Simulation summary

[PET-MAD-S 1.6 (machine-learned potential)] PbH2 (space group #136), at 16 GPa (remark: doubtful: it relaxed to a cell whose proportions differ from the given one's by over 8%; without LO-TO splitting): top zone-centre optical mode = 1459 1/cm
[PBEsol+D3(BJ)] HgMg2SeTe2 (space group #119) (remark: without LO-TO splitting): top zone-centre optical mode = 282 1/cm
[PBE+D3(BJ)] InGaSeTe (space group #160), +2.4% biaxial strain parallel to (0001), zero out-of-plane strain (remark: without LO-TO splitting): top zone-centre optical mode = 240 1/cm
[PET-OMat-S (machine-learned potential)] CoIn2TiN4 (space group #187) (remark: without LO-TO splitting): top zone-centre optical mode = 548 1/cm
[PBE+D3(BJ)] HfSSe (space group #156), +0.5% (0001) biaxial strain (remark: without LO-TO splitting): top zone-centre optical mode = 302 1/cm
[optB88-vdW] rhombohedral Bi2Se3, at 6 GPa (remark: without LO-TO splitting): top zone-centre optical mode = 193 1/cm [measured: Bi2Se3 (R-3m) at ambient pressure: highest zone-centre phonon 180 cm⁻¹ (bulk A1g(2) mode, cooled in He-flow cryostat, Raman scattering)]
[SevenNet-l3i5 (machine-learned potential)] fcc CrH2 (remark: not the ground state; without LO-TO splitting): top zone-centre optical mode = 1322 1/cm
[rigid-ion Morse (force field)] SrAl2ZrO6 (space group #121) (remark: without LO-TO splitting): top zone-centre optical mode = 886 1/cm
[PET-OMat-S (machine-learned potential)] GeYSbSe4 (space group #119) (remark: without LO-TO splitting): top zone-centre optical mode = 173 1/cm
[MACE-MPA-0 (machine-learned potential)] CsAuO2 (space group P63/mmc) (remark: without LO-TO splitting): top zone-centre optical mode = 351 1/cm
[SevenNet-0 (machine-learned potential)] CuZnNI (space group #160) (remark: without LO-TO splitting): top zone-centre optical mode = 348 1/cm
[BLYP] ordered MgTe0.5S0.5 (space group #115) (remark: without LO-TO splitting): top zone-centre optical mode = 289 1/cm
[PET-OMAD-S (machine-learned potential)] ordered Al1.5Ga0.5O3 (space group #8) (remark: without LO-TO splitting): top zone-centre optical mode = 794 1/cm
[GGA-PBEsol] LaLuO3 (space group #164) (remark: without LO-TO splitting): top zone-centre optical mode = 544 1/cm
[MACE-MPA-0 (machine-learned potential)] Os4HgPb (space group #187) (remark: without LO-TO splitting): top zone-centre optical mode = 183 1/cm
[GGA-PBE] rutile HfO2 (space group #136), -3% (001) biaxial strain (remark: without LO-TO splitting): top zone-centre optical mode = 825 1/cm [measured: unstrained HfO2 (monoclinic, P21/c): highest zone-centre phonon 774 cm⁻¹ (highest Raman-active mode, Raman spectroscopy)]
[GGA-PBEsol] MnPt (space group P4/mmm) (remark: not the ground state; without LO-TO splitting): top zone-centre optical mode = 226 1/cm
[PET-MAD-S 1.6 (machine-learned potential)] CuAu-type NaBi (remark: without LO-TO splitting): top zone-centre optical mode = 166 1/cm
[PET-OMat-S (machine-learned potential)] AlCu (space group #166), ε = +2.4% along [0001], all other strain components zero (remark: without LO-TO splitting): top zone-centre optical mode = 269 1/cm
[SevenNet-l3i5 (machine-learned potential)] CaCuPbO4 (space group I4mm) (remark: without LO-TO splitting): top zone-centre optical mode = 630 1/cm
[r²SCAN] delafossite CuInO2, +2.25% (0001) biaxial strain (remark: without LO-TO splitting): top zone-centre optical mode = 663 1/cm [measured: unstrained CuInO2 (3-layer polytype, R-3m): highest zone-centre phonon 678 cm⁻¹ (powder, Raman)]
[rigid-ion Morse (force field)] anatase TiO2 (space group #141), ε = +2% along [001], all other strain components zero (remark: without LO-TO splitting): top zone-centre optical mode = 762 1/cm [measured: unstrained TiO2 (anatase, I41/amd): highest zone-centre phonon 639 cm⁻¹ (powder, Raman)]
[rVV10] WS2 (space group #194), with the lattice vectors of WSe2 (remark: without LO-TO splitting): top zone-centre optical mode = 390 1/cm [measured: WS2 (P63/mmc): highest zone-centre phonon 438 cm⁻¹ (at 300 K, by infrared reflectance, on a pressed pellet)]
[PET-MAD-S 1.6 (machine-learned potential)] Cs5NaSe3 (space group #189) (remark: without LO-TO splitting): top zone-centre optical mode = 226 1/cm